{"compound": "Tl3Br2I", "space_group": "P-6m2", "system": "(11-20)-oriented surface, 4.5 Å slab", "method": "HSE03", "theoretical band gap [eV]": 3.2}
{"compound": "manganese(II) sulfide (MnS)", "space_group": "R-3m", "method": "DFT-PBE", "largest spin moment on one atom [μB]": 3.959, "experiment": "MnS (α, Fm-3m): ordered moment 5 μB (for Mn, 4.2 K)"}
{"compound": "ordered Hf0.5Ti0.5O2", "space_group": "P21/m", "method": "SevenNet-l3i5 (machine-learned potential)", "formation energy [eV/atom]": -3.2, "experiment": "HfTiO4 (orthorhombic alpha-PbO2 type, disordered, Pbcn): formation enthalpy -2034 kJ/mol (powder, 298 K, oxide-melt solution calorimetry with tabulated oxide enthalpies)"}
{"compound": "wurtzite aluminum antimonide", "method": "HSE06@PBE", "theoretical smallest direct gap [eV]": 1.581, "experiment": "AlSb (zincblende, F-43m): smallest direct gap 2.22 eV (298 K, electroreflectance)"}
{"compound": "Ni", "space_group": "Fm-3m", "method": "DFT-PBE", "density of states within about 0.4 eV of the Fermi level [states/eV per atom]": 1.548, "spin polarisation near the Fermi level [%]": -68.82, "largest spin moment on one atom [μB]": 0.649, "Drude plasma energy (mean over directions) [eV]": 6.991, "resistivity times mean free path, ρλ (mean over directions) [10⁻¹⁶ Ω m²]": 4.164, "experiment": "ordered moment 0.6 μB (fcc, for Ni, 0 K, neutron diffraction), plasma energy 4.9 eV; Ni (Fm-3m): product of resistivity and mean free path 18.3 10⁻¹⁶ Ω m² (film, 295 K, by Fuchs' model, Fuchs-Sondheimer fit of resistivity against thickness)"}
{"compound": "Fe4Li4S4TeSe3", "space_group": "P3m1", "method": "DFT-PBEsol", "remark": "doubtful: it includes the strain energy of another functional's geometry", "energy of mixing from LiFeSSe and LiFeSTe in the P3m1 structure [meV/atom]": -3.052}
{"compound": "AlBa2As", "system": "(010)-oriented film, ~8 Å thick, indexed on the ordered crystal's axes", "method": "revPBE+D3(BJ)", "work function [eV]": 2.8}
{"compound": "Ni3PdSi4", "space_group": "P21/m", "system": "(010)-oriented surface, 6.8 Å slab", "method": "PET-OMat-S (machine-learned potential)", "surface energy [J/m2]": 1.5}
{"compound": "rutile titanium dioxide", "system": "(100)-oriented surface, 11.5 Å slab", "method": "DFT-PBE", "electron affinity [eV]": 5.5, "experiment": "TiO2 (rutile, P42/mnm): electron affinity 4 eV (single crystal, vacuum-reduced n-type, derived using Au work function 4.9 eV, Au Schottky barrier height)"}
{"compound": "NbWO4", "space_group": "Cmmm", "system": "(100) surface, 14.1 Å film", "method": "DFT-PBE", "surface energy [J/m2]": 1.2}
{"compound": "In3PAsSb", "space_group": "Cm", "system": "(010) surface, 4.4 Å film", "method": "WC", "ionization energy [eV]": 5.0}
{"compound": "Au", "space_group": "Fm-3m", "method": "PW91", "bulk modulus [GPa]": 144, "experiment": "bulk modulus 173.2 GPa (300 K)"}
{"compound": "boron nitride (BN)", "space_group": "Fmm2", "system": "2D form, 3 layers thick", "method": "GLLB-SC", "theoretical band gap [eV]": 6.6, "experiment": "BN (hexagonal, P63/mmc): band gap 5.9 eV (monolayer, 298 K, approximate value)"}
{"compound": "AgRbCsSbCl6", "space_group": "F-43m", "system": "arsenic substitutional on antimony, sublattice concentration 1/4", "method": "vdW-DF-C09", "theoretical widest gap near the Fermi level [eV]": 0.940, "theoretical gap between filled and empty levels [eV]": 0.940}
{"compound": "TaScGe4", "space_group": "F222", "system": "(110)-oriented surface, 8.8 Å slab", "method": "WC", "work function [eV]": 4.0}
{"compound": "pyrite-type platinum diantimonide", "system": "lead substitutional on antimony, 12.5% Pb substitution", "method": "DFT-PBEsol", "density of states within about 0.4 eV of the Fermi level [states/eV per atom]": 0.365}
{"compound": "VMo3Te8", "space_group": "Pm", "method": "rVV10", "volume [Å³/atom]": 26}
{"compound": "fluorite-type CuAl2", "system": "zinc substitutional on copper, sublattice concentration 1/8", "method": "MACE-MPA-0 (machine-learned potential)", "substitution energy [eV]": 0.6}
{"compound": "GaAlIn2Se2Te2", "space_group": "Pm", "system": "2D form, 2 layers thick", "method": "HSE06@PBE", "remark": "doubtful", "electron affinity [eV]": 4.6}
{"compound": "gamma-CuTi-type AgZr", "method": "MEAM (force field)", "volume [Å³/atom]": 20, "experiment": "volume 19.85 Å³/atom (diffraction)"}
{"compound": "Ba2ZrTaO6", "space_group": "Fm-3m", "method": "MACE-MPA-0 (machine-learned potential)", "elastic Debye temperature [K]": 435.8}
{"compound": "SrLiNaGeS4", "space_group": "I-4", "method": "DFT-r2SCAN", "volume [Å³/atom]": 22}
{"compound": "CuNa3K2Sb2", "space_group": "R3m", "method": "DFT-PBEsol", "formation energy [eV/atom]": -0.3}
{"compound": "Pb5S4Se", "space_group": "C2/m", "system": "(100) surface, 12.3 Å film", "method": "HSE06@PBE", "remark": "doubtful: the step to a band edge, which was taken from another method's bands, may not hold here", "electron affinity [eV]": 3.7}